Ti2SiO6 (C222) by PBEsol -> ΔHf -3.0 eV per atom
Y2MnCoPb2 (P-4m2) by LDA (remark: doubtful: it includes the strain energy of another functional's geometry) -> ΔHf -0.2 eV per atom
ScHfFe₄ (F4̄3m), +3% (110) biaxial strain, out-of-plane dimension fixed by PBEsol -> mean NN distance 2.588 Å, minimum distance from Sc to its nearest neighbors 2.864 Å, first-shell Sc bond distance (max.) 3.047 Å
willemite-II Si3N4 (I-43d) by PBEsol (remark: without LO-TO splitting) -> top zone-centre optical mode 921 cm⁻¹ [measured: Si3N4 (P63/m): highest zone-centre phonon = 1047 cm⁻¹ (Raman)]